Simulation summary

* Cd5Mg2Se7 (space group R3m): AM05 electron effective mass 0.10 m₀
* Al4NP2As (space group P3m1): PET-MAD-S 1.6 (machine-learned potential) compression modulus 92 GPa
* Cu2SiSeS2 (space group Cc): r2SCAN hole effective mass m_h* harmonically averaged over directions 0.525 m₀, Voigt–Reuss–Hill shear modulus 37.00 GPa, VRH Young's modulus 96.66 GPa, Poisson's ratio ν_H in the Hill approximation 0.306, longitudinal wave speed c_L in a polycrystal 5.433 km/s
* IrRh6In (space group P4/mmm), +3% strain along the [001] axis, no transverse cell relaxation: HSE06 theoretical E_gap 0.00 eV
* ordered Hf0.75Zr0.25O2 (space group P-4m2): HSE06@PBE theoretical E_gap 6.39 eV
* WAs (space group P4/nmm): SCAN DOS near E_F (about ±0.2 eV) 0.463 states/eV per atom, average electron speed at the Fermi level 6.499 10⁵ m/s
* RuPt4Ni3 (space group I4/mmm): HSE06 theoretical E_gap 0.00 eV
* ordered WS0.5SeTe0.5 (space group P3m1), biaxial ε_∥ = +1.6%, (0001) plane: GW (G₀W₀@r2SCAN) theoretical direct gap E_g,dir 1.148 eV
* Mg6Rh2Pt (space group P-3m1): PBEsol compression modulus 86 GPa
* θ-aluminum oxide, sheared by +1.12% between the [100] and [010] axes: WC (remark: doubtful: the differences between the cells may be largely numerical noise or rounding) electron effective mass 0.38 m₀
* C11H15CuCl2N2O2 (space group P1), 4 GPa: mBJ hole effective mass m_h* harmonically averaged over directions 4.808 m₀
* Co6IrGe4 (space group P3m1): vdW-DF2 (remark: doubtful: it includes the strain energy of another functional's geometry) formation enthalpy 0.31 eV per atom
* CuGePS (space group R3m), sheared by +4.5% between the [0001] and [1-100] axes: rMS-RPBEl DOS near E_F (about ±0.2 eV) 0.046 states/eV per atom
* KCO2H (space group Cmcm), biaxial ε_∥ = -2%, (100) plane: HSE06 theoretical direct gap E_g,dir 6.260 eV, median optical transition energy E_med 14.83 eV, strain energy 1.646 meV atom⁻¹, ⟨σ_∥⟩ (tension positive) -0.721 GPa
* V8O15 (space group P-1), +1.5% uniaxial strain along [010]: SevenNet-l3i5 (machine-learned potential) average volume per atom 10.7 Å3/atom; vs expt.: unstrained V8O15 (P-1): volume = 9.90 Å³/atom (diffraction)
* RuAl2 (space group I4/mmm), -0.5% uniaxial strain along [001]: r2SCAN mean strain normal to the load axis 0.135 %
* As2SeOBr2 (space group Pm): PBEsol hole effective mass m_h* harmonically averaged over directions 0.998 m₀
* HfGeO4 (hafnium germanate) (space group Cmmm), biaxial ε_∥ = -1.2%, (100) plane: r2SCAN theoretical E_gap 2.31 eV
* CaNi4Ga3 (space group R-3m): r2SCAN-L (remark: doubtful: it includes the strain energy of another functional's geometry) formation enthalpy -0.34 eV per atom
* Ga7P2As3Sb2 (space group Cm): r2SCAN+rVV10 electron effective mass 0.06 m₀
* La2Y2Ge2O (space group I4/mmm): PBEsol (remark: without LO-TO splitting) highest optical phonon frequency at Γ 447 1/cm
* CeNi2In (space group Fm-3m), on the lattice of CeAu2In: PBEsol+SOC DOS near E_F (about ±0.2 eV) 2.018 states/eV per atom, maximum spin magnetic moment on a single atom 0.194 Bohr magnetons, maximum absolute site-resolved orbital moment m_orb 0.189 Bohr magnetons
* VCr2InB4 (space group Pmmm): r2SCAN compression modulus 216 GPa
* C4H3N3 (space group Pc), +4.5% strain along the [001] axis, no transverse cell relaxation: HSE06+D3 ⟨d_NN⟩ 1.136 Å, shortest H–neighbor distance in the first coordination shell 1.022 Å, d_max from H to its first coordination shell 1.078 Å
* ordered Hf0.5Zr0.5Fe2 (space group F-43m): PET-OMat-S (machine-learned potential) Voigt–Reuss–Hill shear modulus 64.19 GPa, VRH Young's modulus 162.8 GPa, elastic stiffness coefficient c11 188.6 GPa, elastic stiffness coefficient c12 81.54 GPa, elastic stiffness coefficient c44 72.45 GPa, Poisson's ratio ν_H in the Hill approximation 0.269
* monoclinic digallium triselenide, sheared by +5.4% between the [100] and [010] axes: PBEsol hole effective mass m_h* harmonically averaged over directions 0.279 m₀, strain energy 5.474 meV atom⁻¹, shear component of the stress tensor 1.327 GPa
* ScZrNi4Al2 (space group P-6m2): HSE06 theoretical E_gap 0.00 eV
* FeCo6Ge (space group P-6m2): LDA DOS near E_F (about ±0.2 eV) 1.391 states/eV per atom, spin polarisation in the vicinity of the Fermi level -24.96 %, Voigt–Reuss–Hill shear modulus 94.64 GPa, VRH Young's modulus 250.2 GPa, elastic stiffness coefficient c11 369.0 GPa, elastic stiffness coefficient c12 190.0 GPa
* NbFe2B4 (space group Immm): SevenNet-0 (machine-learned potential) average volume per atom 8.8 Å3/atom
* KGdSSe (space group R3m): r2SCAN electron effective mass 0.54 m₀
* Y3InAlN5 (space group R3m): HSE06 theoretical direct gap E_g,dir 2.488 eV
* CrPt4 (space group P-1), -3.6% biaxial strain in the (100) plane: MGGAC theoretical E_gap 0.00 eV